Task: estimate the an estimate of Ce³⁺'s light (PBEsol ΔSCF and a learned potential's force constants) result for Na3GdI6 [C2, no. 5].
Answer: estimated Stokes shift of Ce³⁺ 0.13 eV and estimated width of each of Ce³⁺'s two emission bands at 300 K 139 meV

Q: What does an estimate of Ce³⁺'s light (PBEsol ΔSCF and a learned potential's force constants) give for LaAg(CO3)2 [Pmc21, no. 26] (remark: in a strongly distorted host)?
A: The estimated Stokes shift of Ce³⁺ is 0.35 eV and the estimated width of each of Ce³⁺'s two emission bands at 300 K is 250 meV.

Q: What does an estimate of Ce³⁺'s light (r2SCAN+U ΔSCF and a learned potential's force constants) give for Ca6HfO8 [Fm-3m, no. 225]?
A: The estimated Stokes shift of Ce³⁺ is 0.29 eV and the estimated width of each of Ce³⁺'s two emission bands at 300 K is 225 meV.

Q: What does an estimate of Ce³⁺'s light (r2SCAN+U ΔSCF and a learned potential's force constants) give for Sr2OI2 [Ibam, no. 72]?
A: The estimated Stokes shift of Ce³⁺ is 0.27 eV and the estimated width of each of Ce³⁺'s two emission bands at 300 K is 210 meV.

Task: estimate the an estimate of Ce³⁺'s light (r2SCAN+U ΔSCF and a learned potential's force constants) result for witherite (BaCO3).
Answer: estimated Stokes shift of Ce³⁺ 0.34 eV and estimated width of each of Ce³⁺'s two emission bands at 300 K 230 meV

Q: What does an estimate of Ce³⁺'s light (r2SCAN+U ΔSCF and a learned potential's force constants) give for Sr2PoO [P4/nmm, no. 129]?
A: The estimated Stokes shift of Ce³⁺ is 0.20 eV and the estimated width of each of Ce³⁺'s two emission bands at 300 K is 179 meV.

Q: What does an estimate of Ce³⁺'s light (r2SCAN+U ΔSCF and a learned potential's force constants) give for LiSrAlF6 [P-31c, no. 163]?
A: The estimated Stokes shift of Ce³⁺ is 0.18 eV and the estimated width of each of Ce³⁺'s two emission bands at 300 K is 171 meV.

Q: What does an estimate of Ce³⁺'s light (r2SCAN+U ΔSCF and a learned potential's force constants) give for K3GdI6 [C2]?
A: The estimated Stokes shift of Ce³⁺ is 0.08 eV and the estimated width of each of Ce³⁺'s two emission bands at 300 K is 111 meV.

Task: estimate the an estimate of Ce³⁺'s light (r2SCAN+U ΔSCF and a learned potential's force constants) result for Sr6HfO8 [Fm-3m, no. 225].
Answer: estimated Stokes shift of Ce³⁺ 0.26 eV and estimated width of each of Ce³⁺'s two emission bands at 300 K 209 meV

Task: estimate the an estimate of Ce³⁺'s light (PBEsol ΔSCF and a learned potential's force constants) result for BaSiF6 [R-3m, no. 166].
Answer: estimated Stokes shift of Ce³⁺ 0.33 eV and estimated width of each of Ce³⁺'s two emission bands at 300 K 226 meV

Q: What does an estimate of Ce³⁺'s light (r2SCAN+U ΔSCF and a learned potential's force constants) give for Y3Sc2Ga3O12 [Ia-3d, no. 230]?
A: The estimated Stokes shift of Ce³⁺ is 0.32 eV and the estimated width of each of Ce³⁺'s two emission bands at 300 K is 243 meV.

Task: estimate the an estimate of Ce³⁺'s light (r2SCAN+U ΔSCF and a learned potential's force constants) result for orthorhombic LaYO3 [Pnma] (site: Y).
Answer: estimated Stokes shift of Ce³⁺ 0.33 eV and estimated width of each of Ce³⁺'s two emission bands at 300 K 246 meV

Q: What does an estimate of Ce³⁺'s light (r2SCAN+U ΔSCF and a learned potential's force constants) give for La2SiO4Se [Pbcm, no. 57]?
A: The estimated Stokes shift of Ce³⁺ is 0.14 eV and the estimated width of each of Ce³⁺'s two emission bands at 300 K is 146 meV.

Task: estimate the an estimate of Ce³⁺'s light (r2SCAN+U ΔSCF and a learned potential's force constants) result for sanbornite (BaSi2O5).
Answer: estimated Stokes shift of Ce³⁺ 0.23 eV and estimated width of each of Ce³⁺'s two emission bands at 300 K 192 meV

Task: estimate the an estimate of Ce³⁺'s light (r2SCAN+U ΔSCF and a learned potential's force constants) result for dolomite-type SrSn(BO3)2 [R-3, no. 148].
Answer: estimated Stokes shift of Ce³⁺ 0.18 eV and estimated width of each of Ce³⁺'s two emission bands at 300 K 178 meV

Q: What does an estimate of Ce³⁺'s light (PBEsol ΔSCF and a learned potential's force constants) give for YAlO3 [Pnma]?
A: The estimated Stokes shift of Ce³⁺ is 0.20 eV and the estimated width of each of Ce³⁺'s two emission bands at 300 K is 182 meV.

Task: estimate the an estimate of Ce³⁺'s light (PBEsol ΔSCF and a learned potential's force constants) result for Ca4NF5 [P2/m].
Answer: estimated Stokes shift of Ce³⁺ 0.34 eV and estimated width of each of Ce³⁺'s two emission bands at 300 K 238 meV

Task: estimate the an estimate of Ce³⁺'s light (PBEsol ΔSCF and a learned potential's force constants) result for strontianite (SrCO3) [Pnma].
Answer: estimated Stokes shift of Ce³⁺ 0.31 eV and estimated width of each of Ce³⁺'s two emission bands at 300 K 227 meV

Task: estimate the an estimate of Ce³⁺'s light (r2SCAN+U ΔSCF and a learned potential's force constants) result for Ba2Mg(BO3)2 [R-3m, no. 166].
Answer: estimated Stokes shift of Ce³⁺ 0.46 eV and estimated width of each of Ce³⁺'s two emission bands at 300 K 306 meV

Q: What does an estimate of Ce³⁺'s light (PBEsol ΔSCF and a learned potential's force constants) give for La2SF4 [R-3m, no. 166]?
A: The estimated Stokes shift of Ce³⁺ is 0.39 eV and the estimated width of each of Ce³⁺'s two emission bands at 300 K is 245 meV.

Task: estimate the an estimate of Ce³⁺'s light (r2SCAN+U ΔSCF and a learned potential's force constants) result for Ca4AsCl5 [C2/m, no. 12].
Answer: estimated Stokes shift of Ce³⁺ 0.13 eV and estimated width of each of Ce³⁺'s two emission bands at 300 K 140 meV

Task: estimate the an estimate of Ce³⁺'s light (r2SCAN+U ΔSCF and a learned potential's force constants) result for NaYP2O7 [P21/m, no. 11] (remark: in a strongly distorted host).
Answer: estimated Stokes shift of Ce³⁺ 0.19 eV and estimated width of each of Ce³⁺'s two emission bands at 300 K 186 meV

Task: estimate the an estimate of Ce³⁺'s light (r2SCAN+U ΔSCF and a learned potential's force constants) result for Cs2BaCl4 [I-42d].
Answer: estimated Stokes shift of Ce³⁺ 0.07 eV and estimated width of each of Ce³⁺'s two emission bands at 300 K 105 meV

Q: What does an estimate of Ce³⁺'s light (PBEsol ΔSCF and a learned potential's force constants) give for LaMgGa3O7 [Cmm2, no. 35]?
A: The estimated Stokes shift of Ce³⁺ is 0.48 eV and the estimated width of each of Ce³⁺'s two emission bands at 300 K is 293 meV.